Computed values

When tetragonal Sc4PtAg3 in P4/mmm is calculated with PET-OMAD-S (machine-learned potential) (remark: without LO-TO splitting), the highest Γ-point phonon frequency is 253 cm⁻¹.
When H-type lanthanum pyrosilicate in P-1 is calculated with DFT-PBEsol (remark: without LO-TO splitting), the highest Γ-point phonon frequency is 1005 cm⁻¹.
When cubic NbV4Rh in F-43m is calculated with DFT-PBEsol (remark: without LO-TO splitting), the highest Γ-point phonon frequency is 405 cm⁻¹.
We ran rVV10 on orthorhombic carbon dioxide (CO2) in Pbcn (remark: without LO-TO splitting) and found that its highest Γ-point phonon frequency is 2305 cm⁻¹. In the lab, CO2 (alpha-CO2 (cubic), Pa-3) shows a highest zone-centre phonon of 2344 cm⁻¹ (film, 65 K, infrared transmission spectroscopy).
When rhombohedral lithium hexachloroniobate (LiNbCl6) in R-3 is calculated with DFT-PBEsol (remark: without LO-TO splitting), the highest Γ-point phonon frequency is 369 cm⁻¹.
When cubic palladium monotelluride (PdTe) in Fm-3m (ε_biax = +1% in the (001) plane) is calculated with DFT-PBEsol (remark: without LO-TO splitting), the highest Γ-point phonon frequency is 152 cm⁻¹.
When monoclinic CdGa4Se7 in C2/c is calculated with MACE-MPA-0 (machine-learned potential) (remark: without LO-TO splitting), the highest Γ-point phonon frequency is 252 cm⁻¹.
When cubic Ta3Pd in Pm-3n is calculated with EAM (force field) (remark: without LO-TO splitting), the highest Γ-point phonon frequency is 206 cm⁻¹.
When Mo6C5 in C2/m is calculated with DFT-r2SCAN (remark: without LO-TO splitting), the highest Γ-point phonon frequency is 793 cm⁻¹.
When orthorhombic UCr2 in Imma is calculated with DFT-r2SCAN (remark: without LO-TO splitting), the highest Γ-point phonon frequency is 354 cm⁻¹.
We ran MACE-MPA-0+D3(BJ) (machine-learned potential) on monoclinic C3H3IN2O3 in P2_1/m (external pressure of 1.5 GPa) (remark: without LO-TO splitting) and found that its highest Γ-point phonon frequency is 3062 cm⁻¹.
We ran PET-OMat-S (machine-learned potential) on cubic Mo3Hg in Pm-3n (remark: without LO-TO splitting) and found that its highest Γ-point phonon frequency is 196 cm⁻¹.
We ran PET-OMAD-S (machine-learned potential) on tetragonal YLu2Au3 in P4/mmm (remark: without LO-TO splitting) and found that its highest Γ-point phonon frequency is 148 cm⁻¹.
When rhombohedral Ru3Ni2Co2 in R-3m is calculated with MACE-MPA-0 (machine-learned potential) (remark: without LO-TO splitting), the highest Γ-point phonon frequency is 247 cm⁻¹.
We ran PET-OMat-S (machine-learned potential) on rhombohedral Ta5V2 in R-3m (remark: without LO-TO splitting) and found that its highest Γ-point phonon frequency is 197 cm⁻¹.
When tetragonal Sr2CaRuO6 in I4/m is calculated with MACE-MPA-0 (machine-learned potential) (remark: without LO-TO splitting), the highest Γ-point phonon frequency is 720 cm⁻¹.
We ran SevenNet-l3i5 (machine-learned potential) on rhombohedral ZnSc2O in R-3m (remark: doubtful: it relaxed to a cell whose proportions differ from the given one's by over 8%; without LO-TO splitting) and found that its highest Γ-point phonon frequency is 503 cm⁻¹.
We ran SevenNet-l3i5 (machine-learned potential) on Y2Pt4In3 in P-3m1 (remark: doubtful: it relaxed to a cell whose proportions differ from the given one's by over 8%; without LO-TO splitting) and found that its highest Γ-point phonon frequency is 170 cm⁻¹.
When orthorhombic In5GaN3Sb3 in Pmm2 is calculated with SevenNet-l3i5 (machine-learned potential) (remark: without LO-TO splitting), the highest Γ-point phonon frequency is 388 cm⁻¹.
When trigonal V3NbHf2N6 in P3m1 is calculated with MACE-MPA-0 (machine-learned potential) (remark: without LO-TO splitting), the highest Γ-point phonon frequency is 529 cm⁻¹.
We ran PET-OMAD-S (machine-learned potential) on ZnHg4SeTe4 in Imm2 (remark: without LO-TO splitting) and found that its highest Γ-point phonon frequency is 177 cm⁻¹.
When orthorhombic C2H6Cl5TaTe in Cmc2_1 (external pressure of 2 GPa) is calculated with rVV10 (remark: without LO-TO splitting), the highest Γ-point phonon frequency is 3114 cm⁻¹.
When trigonal Hg2CdSeTe2 in P3m1 is calculated with PET-OMat-S (machine-learned potential) (remark: without LO-TO splitting), the highest Γ-point phonon frequency is 148 cm⁻¹.
When monoclinic Y6CSb2S3 in C2/m is calculated with MACE-MPA-0 (machine-learned potential) (remark: without LO-TO splitting), the highest Γ-point phonon frequency is 448 cm⁻¹.
When LiHfRhPb in F-43m is calculated with optB88-vdW (remark: without LO-TO splitting), the highest Γ-point phonon frequency is 351 cm⁻¹.
When tetragonal Cu6Fe2ZrS8 in P-4m2 is calculated with MACE-MPA-0 (machine-learned potential) (remark: not the ground state; without LO-TO splitting), the highest Γ-point phonon frequency is 358 cm⁻¹.
When rhombohedral Sn4C3O in R-3m is calculated with MACE-MPA-0 (machine-learned potential) (remark: without LO-TO splitting), the highest Γ-point phonon frequency is 363 cm⁻¹.
We ran PET-OMat-S (machine-learned potential) on tetragonal In5N2P2Sb in I-4m2 (remark: without LO-TO splitting) and found that its highest Γ-point phonon frequency is 410 cm⁻¹.
When rhombohedral Hf5Ti2N3 in R-3m is calculated with PET-OMat-S (machine-learned potential) (remark: without LO-TO splitting), the highest Γ-point phonon frequency is 495 cm⁻¹.
When Sn7Se6Te in C2/m is calculated with PET-OMat-S (machine-learned potential) (remark: without LO-TO splitting), the highest Γ-point phonon frequency is 141 cm⁻¹.
We ran DFT-r2SCAN on cubic HfTa in Pm-3m (ε_biax = -2.25% in the (001) plane) (remark: without LO-TO splitting) and found that its highest Γ-point phonon frequency is 142 cm⁻¹.
We ran MACE-MPA-0 (machine-learned potential) on rhombohedral CoNi2In4 in R-3m (remark: without LO-TO splitting) and found that its highest Γ-point phonon frequency is 214 cm⁻¹.